With PBEsol, we obtain for ordered Ta0.5Nb0.5Au4Ag [P4/mmm, tetragonal] (1 + 1 superlattice) a mean atomic volume of 16.9 Å3/atom.

Calculations on ordered CaSnAs0.5P0.5 [P4mm, tetragonal] with PET-OMAD-S (machine-learned potential) yield a mean atomic volume of 25.7 Å3/atom.

Calculations on Sn3Pb3SeSTe4 [Pm, monoclinic] (1 + 1 superlattice) with BEEF-vdW yield a mean atomic volume of 33.7 Å3/atom.

Calculations on Y3PSb2 [I4/mmm, tetragonal] with LDA yield a mean atomic volume of 25.6 Å3/atom.

Calculations on CrN [Pnma, orthorhombic] with PET-OMat-S (machine-learned potential) yield a mean atomic volume of 8.2 Å3/atom. Measurements on CrN (Fm-3m) find a volume of 8.92 Å³/atom (diffraction).

Calculations on ordered ZnSe0.5S0.5 [P-4m2, tetragonal] (3 + 3 superlattice) with HSE06 yield a mean atomic volume of 21.5 Å3/atom.

With MACE-MPA-0 (machine-learned potential), we obtain for RhSnS [P2_1/c, monoclinic] a mean atomic volume of 19.1 Å3/atom.

With r2SCAN, we obtain for PtSi2 [Fm-3m, cubic] a mean atomic volume of 16.0 Å3/atom.

With PBEsol, we obtain for CrFeSi2 [Fm-3m, cubic] a mean atomic volume of 10.9 Å3/atom.

Calculations on Pb5SnS6 [P4/mmm, tetragonal] with HISS yield a mean atomic volume of 26.0 Å3/atom.

Calculations on Zr8Co2IrPt [P422, tetragonal] (1 + 1 superlattice) with PET-OMat-S (machine-learned potential) yield a mean atomic volume of 19.5 Å3/atom.

Calculations on PtZnO2 [R-3m] with r2SCAN yield a mean atomic volume of 11.4 Å3/atom.

Calculations on ZrRhPdAg [Pmmm] with PET-OMAD-S (machine-learned potential) yield a mean atomic volume of 15.9 Å3/atom.

With TPSSh, we obtain for LaAlTeSe [Pm, monoclinic] (1 + 1 superlattice) a mean atomic volume of 27.4 Å3/atom.

With LDA, we obtain for MgFePt2 [Pmmm] a mean atomic volume of 14.0 Å3/atom.

Calculations on ordered Ba0.5Sr0.5CdSb2 [P4mm, tetragonal] (1 + 1 superlattice) with SG4 yield a mean atomic volume of 29.2 Å3/atom.